Computed values

PW91 gives IrAgCu (space group P3m1) (remark: doubtful: it includes the strain energy of another functional's geometry) a formation energy of 0.19 eV per atom.
PET-OMat-S (machine-learned potential) gives Sb3GaO4S2 (space group Amm2) (at 8 GPa) a volume of 14.5 Å³ per atom.
r²SCAN gives bismuth oxybromide (space group Pnma) a longest distance from Bi to its first shell of neighbours of 2.253 Å.
r²SCAN predicts that CdMg₄S₅ (space group R3m) (remark: doubtful: it includes the strain energy of another functional's geometry) has a formation energy of -1.49 eV per atom.
r²SCAN predicts that MoHfS4 (space group Cmmm) has a density of 5.401 g/cm³, a mean distance to the nearest neighbour of 2.429 Å, a lattice constant a of 8.420 Å, a lattice constant b of 8.489 Å, a lattice constant c of 3.464 Å and a mean distance from the Hf site to its 6 nearest neighbours of 2.504 Å.
r²SCAN predicts that LiFeP (space group P4/nmm) (+1.5% uniaxial strain along [001]) has a lattice constant a of 3.663 Å, a lattice constant c of 5.930 Å, a density of 3.914 g/cm³, a mean distance to the nearest neighbour of 2.352 Å, a shortest distance from Li to its first shell of neighbours of 2.677 Å and a longest distance from Li to its first shell of neighbours of 2.751 Å. Measurements on unstrained LiFeP (anti-PbFCl structure, P4/nmm) find a = 3.692, c = 6.031 Å.
rev-vdW-DF2 gives hexagonal-diamond Ge (space group P63/mmc) (remark: without LO-TO splitting) a highest zone-center phonon frequency of 277 cm⁻¹. Experiment gives it a highest zone-centre phonon of 299 cm⁻¹ (4-layer polytype, powder, Raman).
RPBE gives SiGe5N8 (space group Pm) (+0.8% biaxial strain in the (001) plane) a calculated smallest direct gap of 2.636 eV.
PBEsol predicts that NaAsF6 (space group R-3) has a calculated band gap of 5.30 eV.
PBEsol gives CoNiO₃ (space group R3̄) (-1.5% isotropic strain within the (0001) plane) a lattice constant a of 4.710 Å, a lattice constant c of 13.21 Å, a density of 6.500 g/cm³, a mean distance to the nearest neighbour of 1.859 Å, a shortest distance from O to its first shell of neighbours of 1.850 Å and a longest distance from O to its first shell of neighbours of 1.982 Å.
SevenNet-0 (machine-learned potential) gives LuPrSn₆ (space group P4/mmm) ((001) plane strained biaxially by +1.6%, remaining dimensions unchanged) an energy relative to the unstrained cell of 4.580 meV/atom and a mean in-plane stress, positive in tension of 1.637 GPa.
HSEsol predicts that HfTiSn2O8 (space group I-42m) has a calculated smallest direct gap of 4.011 eV.